First-principles data

formula	symmetry	system	theory	remark	result	experimental value
InNbO4	P2/c	-	DFT (r2SCAN)	-	calculated minimum direct band gap 3.869 eV	-
As1 S3 Si1	C2/m	-	B3PW91	-	photon energy at which the absorption coefficient reaches 10 μm⁻¹ 3.214 eV; reflectance R at λ = 589 nm 25.50 %; index of refraction n for 589 nm light 3.040; optical constant k at λ = 589 nm 0.000; index of refraction n for 193 nm light 1.378; optical constant k at λ = 193 nm 1.756	-
C$_{6}$H$_{8}$In$_{2}$O$_{4}$	P$\bar{1}$	-	HSE06+D3(BJ)	-	calculated bandgap energy 4.12 eV	-
O8 Sn1 Ti2 Zn2	C2/m	-	DFT (r2SCAN)	-	atomic volume 11.6 Å³ per atom	-
double perovskite Ba$_{2}$ScTaO$_{6}$	Fm$\bar{3}$m	-	hybrid DFT (HSE06)	-	calculated minimum direct band gap 4.673 eV	band gap = 4.66 eV (powder, diffuse reflectance)
ordered Ga$_{0.2}$Al$_{0.8}$As	I$\bar{4}$m2	+2% [110] uniaxial strain, lateral dimensions fixed	hybrid DFT (HSE06)	-	average nearest-neighbor distance ⟨d$_{NN}$⟩ 2.472 angstrom; minimum distance from Ga to its nearest neighbors 2.477 angstrom; maximum first-shell bond length around gallium 2.477 angstrom	-
CoPt2Al2	Imm2	-	DFT (LDA)	-	N(E) within ~0.2 eV of E$_{F}$ 0.642 states/eV per atom	-
Lu3Pb7	Cmmm	-	hybrid DFT (HSE06)	-	atomic volume 27.8 Å³ per atom	-
Nb2 S3 Se3 W1	P3m1	-	r²SCAN+D3(BJ)	-	atomic volume 20.0 Å³ per atom	-
Rh	Fm-3m	-1.2% uniaxial strain along [111]	PET-MAD-S 1.6 (machine-learned potential)	-	ΔE vs. the undeformed cell 2.779 meV per atom; stress along the uniaxial loading direction (positive for tension) -5.394 GPa	-
HfZrV4	Cm	-	PET-OMAD-S (machine-learned potential)	-	bulk modulus 132 GPa	-
Ca1 F1 O1	C2/m	biaxial ε$_{∥}$ = +1.2%, (001) plane	hybrid DFT (HSE06)	-	maximum first-shell bond length around calcium 2.451 angstrom; perpendicular strain ε$_{⊥}$ along the (001) normal -1.155 %	-
ordered Cd$_{0.5}$Hg$_{0.5}$S$_{0.5}$Se$_{0.5}$	P3m1	-	hybrid DFT (HSE06)	-	calculated bandgap energy 0.78 eV	-
As1 Ga6 P4 Sb1	C222	-	DFT (r2SCAN)	-	heat of formation -0.43 eV per atom	-
C$_{6}$H$_{18}$Cr$_{2}$N$_{12}$	R$\bar{3}$	-	vdW-DF-C09	-	magnetic moment 0.16 μ_B/atom	-
Ag1 Al6 Cu2 Pt1	P3m1	-	HSE03+SOC	-	N(E) within ~0.2 eV of E$_{F}$ 0.252 states/eV per atom	-
O4 Os1 Rb3	I4/mmm	-	DFT (r2SCAN)	-	calculated bandgap energy 0.00 eV	-
V2CrRh5	Cm	-	DFT (r2SCAN)	doubtful	heat of formation -0.30 eV per atom	-
Fe1 Pd1	Pm$\bar{3}$m	-	MACE-MPA-0 (machine-learned potential)	not the ground state; without LO-TO splitting	highest-frequency Γ mode without LO–TO splitting 178 1/cm	-
C$_{20}$H$_{8}$Se$_{2}$	P2$_{1}$/c	-	SevenNet-0+D3(BJ) (machine-learned potential)	doubtful: it relaxed to a cell whose proportions differ from the given one's by over 8%	lowest optical phonon frequency at Γ (imaginary shown as negative) 30.02 1/cm	-
Na3 Ni1 O2	P4$_{2}$/mnm	AFM stacking of FM (001) layers	DFT (PBEsol)	-	density ρ 2.888 g/cc; average nearest-neighbor distance ⟨d$_{NN}$⟩ 2.052 angstrom	-
LaCuO3	R-3c	-	DFT (PBEsol)	-	N(E) within ~0.2 eV of E$_{F}$ 0.269 states/eV per atom	-
Ni2Cu	P-3m1	-	revTPSS	-	atomic volume 10.6 Å³ per atom	-
Ca2 N3 Ta1	C2/m	-	DFT (PBEsol)	without LO-TO splitting	highest-frequency Γ mode without LO–TO splitting 650 1/cm	-